Simulation summary

| compound | symmetry | system | theory | remark | result | measured |
|---|---|---|---|---|---|---|
| Li2GeWO6 | P4/m | - | GGA-PBE | doubtful: it includes the strain energy of another functional's geometry | heat of formation -1.93 eV per atom | - |
| wurtzite Si0.5Ge0.5 | - | +3% biaxial (0001) strain at constant perpendicular cell length | Tersoff (force field) | - | strain energy Es 24.40 meV atom⁻¹; avg. in-plane stress (+ = tension) 5.738 GPa | - |
| HfCu | Cm | - | GGA-PBE | - | electronic density of states near the Fermi level (within about 0.2 eV) 0.839 states/eV per atom | - |
| RuNiCu | Fmm2 | - | PET-OMat-S (machine-learned potential) | without LO-TO splitting | highest-frequency Γ mode without LO–TO splitting 246 cm-1 | - |
| Tl3Cu5O4 | C2 | - | GGA-PBEsol | doubtful | conduction-band effective mass 0.67 mₑ | - |
| Cs2PdBr4 | P4/mmm | - | RPBE | doubtful | mh* (harmonic average over directions) 6.067 mₑ | - |
| GeBiSbTe4 | - | sheet | LDA | doubtful | ionization potential (IP) 5.38 eV | - |
| TlBiSe2 | R-3m | (0001) in-plane biaxial strain of +1% | GGA-PBEsol | - | atomic volume 28.8 Å³ per atom | - |
| PtGe | F-43m | at p = 4 GPa | r²SCAN | - | atomic volume 20.9 Å³ per atom | PtGe (Pnma) at ambient pressure: volume = 16.08 Å³/atom (diffraction) |
| α-CsSnI3 | - | - | GGA-PBE | - | calculated direct gap Eg,dir 0.528 eV | - |
| ordered In0.5Ga0.5N | P-4m2 | - | GGA-PBE | - | lattice parameter a 3.380 Å; lattice constant c 4.842 Å; theoretical density 6.380 g/cm³; average nearest-neighbor distance ⟨dNN⟩ 2.041 Å; minimum first-shell coordination distance d_min of N 1.999 Å; longest N–neighbour distance in the first coordination sphere 2.165 Å | - |
| rock-salt CrN | Fm-3m | - | CHGNet 0.3.0 (machine-learned potential) | not the ground state | bulk modulus B0 163 GPa | bulk modulus = 257 GPa (powder, 300 K, synchrotron X-ray diffraction in a large-volume press) |
| CoCu | P6_3/mmc | - | MACE-MPA-0 (machine-learned potential) | without LO-TO splitting | highest-frequency Γ mode without LO–TO splitting 248 cm-1 | - |
| Ta3SiGe4 | P-43m | - | PET-MAD-S 1.6 (machine-learned potential) | - | lowest optical phonon frequency at Γ (imaginary shown as negative) 22.57 cm-1 | - |
| wurtzite InN | - | - | PBE0 | - | calculated direct gap Eg,dir 1.461 eV | band gap = 0.7 eV (photoluminescence) |
| Cd2Hg2Cl3I5 | Pmm2 | (001) in-plane biaxial strain of +1% | PET-OMAD-S+D3(BJ) (machine-learned potential) | doubtful: it relaxed to a cell whose proportions differ from the given one's by over 8% | strain energy Es 0.214 meV atom⁻¹; avg. in-plane stress (+ = tension) 0.106 GPa | - |
| AlW2VO8 | P2/c | - | PBE+U | - | heat of formation -2.47 eV per atom | - |
| H12CuSnN2O6 | P-1 | - | HSE06 | - | calculated band gap 4.01 eV | - |
| ordered Ga0.75Al0.25N | P3m1 | -0.8% [0001] uniaxial strain | GGA-PBEsol | - | mh* (harmonic average over directions) 0.494 mₑ; strain energy Es 0.800 meV atom⁻¹; uniaxial normal stress (compression negative) -2.761 GPa | - |
| Cd2Zn2S3Se | P3m1 | (0001) in-plane biaxial strain of +1% | GGA-PBEsol | - | calculated band gap 0.79 eV | - |
| Sc3Ge2Cl | P-3m1 | - | PET-OMAD-S (machine-learned potential) | - | bulk modulus B0 48 GPa | - |
| Y2Ru3Ni | R-3m | +3% biaxial strain in the (11-20) plane, other dimensions held | GGA-PBEsol | - | average nearest-neighbor distance ⟨dNN⟩ 2.768 Å; minimum first-shell coordination distance d_min of Ni 2.670 Å; longest Ni–neighbour distance in the first coordination sphere 2.689 Å | - |
| BaCdAlSi2 | P3m1 | - | PW91 | - | electronic density of states near the Fermi level (within about 0.2 eV) 0.462 states/eV per atom | - |
| Tb3Ni8B6 | Fmmm | - | GGA-PBE | - | heat of formation -0.45 eV per atom | - |
| ScZnAlO4 | R3m | (0001) in-plane biaxial strain of +0.75% | PET-OMat-S (machine-learned potential) | - | atomic volume 11.2 Å³ per atom | - |
| ordered Sn0.5Ge0.5O2 | Cmmm | (001) in-plane biaxial strain of +1% | GGA-PBE | - | lattice parameter a 6.592 Å; unit cell dimension b 6.712 Å; lattice constant c 3.067 Å; theoretical density 6.250 g/cm³; average nearest-neighbor distance ⟨dNN⟩ 1.962 Å; minimum first-shell coordination distance d_min of O 1.931 Å | - |
| Bi2GaAlO6 | P-6m2 | - | GGA-PBEsol | - | atomic volume 13.1 Å³ per atom | - |
| Pb2HfSnO6 | I4mm | - | SevenNet-l3i5 (machine-learned potential) | - | atomic volume 14.4 Å³ per atom | - |
| Ga3AlP4 | Cm | - | GGA-PBEsol | - | calculated band gap 1.38 eV | - |
| NiVN2Br2 | P-6m2 | on the lattice of FeVN2Br2 | rev-vdW-DF2 | - | net magnetic moment μ 0.39 μB/atom | - |
| elpasolite K2NaAlF6 | - | (110) in-plane biaxial strain of +1% | r²SCAN | - | calculated band gap 8.01 eV | - |
| Cd6S5Te | P3m1 | - | r²SCAN | doubtful: it includes the strain energy of another functional's geometry | heat of formation -0.73 eV per atom | - |